First-principles data

| Formula | Space group | measured | Method | Remark | Result |
|---|---|---|---|---|---|
| cubic GeTe | Fm-3m | volume 27.27 Å³/atom (diffraction) | MS2 | - | volume 25.6 Å³/atom |
| Cu2ReMoO6 | R-3 | - | rSCAN | doubtful: it includes the strain energy of another functional's geometry | formation energy -1.38 eV/atom |